Ta$_8$Sn in I4/mmm, (110) facet, 13.9 Å film by HSE12s => work function 5.02 eV
HfS3 in P21/m, Sn substituting for S (site 3 of 3), 1 in 24 by TASK => calculated widest gap near the Fermi level 1.146 eV, calculated gap between filled and empty levels 1.146 eV; vs measured: undoped HfS3 (P21/m): band gap = 1.95 eV
Sr2Zn3O5 in Immm, (010) surface, 6.3 Å film by rigid-ion Morse (force field) => surface energy 0.87 J/m²
FeCoAl$_2$ in Fm$\bar{3}$m, (110) facet, 10.0 Å film by r²SCAN (remark: doubtful: it includes the strain energy of another functional's geometry) => surface energy 2.19 J/m²